Computed values

| Crystal | Symmetry | measured | Theory | Remark | E_form [eV atom⁻¹] |
|---|---|---|---|---|---|
| ordered In0.6Al0.4Sb | I-4m2, #119 | - | PET-OMat-S (machine-learned potential) | - | -0.11 |
| BiAu4Sr4Sb3 | P-43m, #215 | - | r2SCAN+SOC | doubtful: it includes the strain energy of another functional's geometry | -0.85 |
| ordered Nb0.5Ta0.5Mo2 | Cmm2, #35 | - | HSE06 | - | -0.07 |
| ordered Cd0.25Hg0.75Se | I-42m, #121 | - | PET-OMat-S (machine-learned potential) | - | -0.30 |
| Na2LiPb | F-43m | - | LDA | - | -0.21 |
| ordered Sn0.8Ge0.2Te | R-3m, #166 | - | r2SCAN | - | -0.20 |
| double perovskite YBa2SbO6 | - | - | HSE06 | - | -2.76 |
| Ca4NSbTe | Cmcm, #63 | - | PET-OMAD-S (machine-learned potential) | - | -1.30 |
| RbKCs2O4Cl2 | Cm, #8 | - | r2SCAN+D4 | - | -1.37 |
| V2B | I4/mcm, #140 | - | PET-OMat-S (machine-learned potential) | - | -0.53 |
| Al4Cu2PtIr | P3m1, #156 | - | r2SCAN+SOC | - | -0.65 |
| Hf2HgZnLa2As6 | Pm, #6 | - | r2SCAN+D3(BJ)-ATM | - | -1.03 |
| CuAgLi | P3m1, #156 | - | SevenNet-l3i5 (machine-learned potential) | - | 0.00 |
| Al6BSb7 | R3m | - | PET-OMat-S (machine-learned potential) | - | 0.01 |
| Ga5AlSb6 | P31m | - | PET-OMat-S+D3(BJ) (machine-learned potential) | - | -0.08 |
| Mg4PbTeS2Se2 | Cm, #8 | - | SOGGA | - | -1.02 |
| ZnNa2KH5 | Immm, #71 | - | AM05 | - | -0.07 |
| InCu2Ca | Fm-3m, #225 | - | WC | - | -0.15 |
| GaCdSbTe | R3m, #160 | - | r2SCAN | - | -0.36 |
| GaAlCaPo4 | I222, #23 | - | r2SCAN | - | -0.61 |
| NbAlO4 | P2/c, #13 | - | WC | doubtful: it includes the strain energy of another functional's geometry | -3.07 |
| AlB2-type MgB2 | - | formation enthalpy = -55.66 kJ/mol, or -0.1923 eV/atom (calorimetry) | r2SCAN | - | -0.19 |
| Al3Cu2Mg | P4/mmm, #123 | - | LDA | - | -0.13 |
| ScIr2Pb | Fm-3m | - | SevenNet-l3i5 (machine-learned potential) | - | -0.33 |
| Bi2In4SbSe | I-42m, #121 | - | r2SCAN | - | -0.18 |
| Zn3Hg4CdSe8 | R3m, #160 | - | LDA | doubtful: it includes the strain energy of another functional's geometry | -0.38 |
| Sc2S | P63mc | - | HSE06 | - | -1.36 |
| Al4Ti | R-3m, #166 | - | MACE-MPA-0 (machine-learned potential) | - | -0.11 |
| HfCaSb2 | R3m, #160 | - | MACE-MPA-0 (machine-learned potential) | - | -0.69 |
| SnCa2GeSe4 | P2/m, #10 | - | SevenNet-l3i5 (machine-learned potential) | - | -1.09 |
| IrLi4O4 | C2/m, #12 | - | r2SCAN | not the ground state | -1.55 |
| Ir4Cu3Ge2 | P-3m1, #164 | - | MS-PBEl | - | -0.05 |